{"compound": "tetragonal Sr2TiSnO6 (strontium titanium tin oxide)", "space_group": "P4/mmm", "system": "under 4 GPa pressure", "method": "vdW-DF-C09", "mean atomic volume [Å^3/atom]": 12.5}
{"compound": "orthorhombic Cd3SeTe2", "space_group": "Imm2", "method": "LDA", "mean atomic volume [Å^3/atom]": 31.4}
{"compound": "hexagonal AgSnN (silver tin nitride)", "space_group": "P63mc", "method": "PBE", "mean atomic volume [Å^3/atom]": 16.9}
{"compound": "trigonal ordered Ga0.5Al0.5N", "space_group": "P3m1", "method": "LDA", "mean atomic volume [Å^3/atom]": 10.7}
{"compound": "orthorhombic ordered ZrS1.5Te0.5", "space_group": "Pmn21", "method": "LDA", "mean atomic volume [Å^3/atom]": 23.1}
{"compound": "Ge5SiN8", "space_group": "Pm", "system": "+1% uniaxial strain along [010]", "method": "PBEsol", "mean atomic volume [Å^3/atom]": 12.1}
{"compound": "CrVO4-type O4PV", "system": "-2.4% [100] uniaxial strain", "method": "PET-OMat-S (machine-learned potential)", "remark": "not the ground state", "mean atomic volume [Å^3/atom]": 11.3, "experimental value": "unstrained O4PV (Cmcm): volume = 10.65 Å³/atom (diffraction)"}
{"compound": "tetragonal ordered NaTa0.5Nb0.5O3", "space_group": "P4/mmm", "system": "-4.5% [100] uniaxial strain", "method": "PBEsol", "mean atomic volume [Å^3/atom]": 11.9}
{"compound": "trigonal GST-147", "system": "(0001) biaxial strain, ε = -1%", "method": "rev-vdW-DF2", "mean atomic volume [Å^3/atom]": 31.3}
{"compound": "orthorhombic ordered PbS0.75Se0.25", "space_group": "Cmmm", "method": "PET-OMat-S (machine-learned potential)", "mean atomic volume [Å^3/atom]": 27.8}
{"compound": "orthorhombic chromium tantalate", "space_group": "Pmn21", "system": "ferromagnetic", "method": "PBEsol", "mean atomic volume [Å^3/atom]": 11.8}
{"compound": "monoclinic SSeSn3Te", "space_group": "C2", "system": "C2 configuration, 57% heteroatomic pairs", "method": "PBE", "mean atomic volume [Å^3/atom]": 28.8}
{"compound": "trigonal CSiSnTa", "space_group": "P3m1", "method": "PET-MAD-S 1.6 (machine-learned potential)", "mean atomic volume [Å^3/atom]": 16.8}
{"compound": "rhombohedral CsFLaN", "space_group": "R3m", "system": "-1.5% [11-20] uniaxial strain", "method": "PBE", "mean atomic volume [Å^3/atom]": 22.9}
{"compound": "monoclinic CNaO2", "space_group": "P21/c", "system": "+0.5% [010] uniaxial strain", "method": "PBEsol", "mean atomic volume [Å^3/atom]": 11.9, "experimental value": "unstrained CNaO2 (P21/c): volume = 11.71 Å³/atom (140 K, diffraction)"}
{"compound": "monoclinic ordered Sc0.75In0.25N", "space_group": "C2/m", "system": "(100) biaxial strain, ε = +1.6%", "method": "PBE", "mean atomic volume [Å^3/atom]": 12.2}